{"formula": "Co5Pd", "sg": "R32", "case": "-3% [1-100] uniaxial strain, lateral dimensions fixed", "xc": "PBEsol", "average DOS within approximately ±0.2 eV of the Fermi level [states/eV per atom]": 0.869, "spin polarisation in the vicinity of the Fermi level [%]": -66.54, "max. atomic spin moment m_s [μB]": 1.675, "applied uniaxial stress (σ > 0 for tension) [GPa]": -12.87}
{"formula": "1T-HfSe2", "sg": "P-3m1", "case": "+1.5% shear deformation between [11-20] and [0001]", "xc": "PET-OMat-S+D3(BJ) (machine-learned potential)", "remark": "without LO-TO splitting", "highest optical phonon frequency at Γ [cm-1]": 220}
{"formula": "wurtzite MgS", "sg": "P63mc", "lab value": "MgS (Fm-3m): volume = 17.61 Å³/atom (diffraction)", "xc": "PET-OMat-S (machine-learned potential)", "mean atomic volume [A^3/atom]": 23.1}
{"formula": "Nb2Al2CN3", "sg": "Cmmm", "xc": "PET-MAD-S 1.6 (machine-learned potential)", "remark": "without LO-TO splitting", "highest optical phonon frequency at Γ [cm-1]": 763}
{"formula": "SnSi7C8", "sg": "Cm", "case": "+4.5% shear deformation between [001] and [010]", "xc": "r2SCAN", "m_e* [mₑ]": 0.35}
{"formula": "Y2ScAlN4", "sg": "P2/m", "xc": "PET-MAD-S 1.6 (machine-learned potential)", "remark": "without LO-TO splitting", "highest optical phonon frequency at Γ [cm-1]": 653}
{"formula": "Pb3WO5BrCl", "sg": "Cmcm", "case": "(010) in-plane biaxial strain of -2%", "xc": "PBE", "theoretical lowest direct bandgap [eV]": 2.672}
{"formula": "GeSi4C5", "sg": "Cm", "xc": "GFN1-xTB (tight binding)", "mean atomic volume [A^3/atom]": 11.5}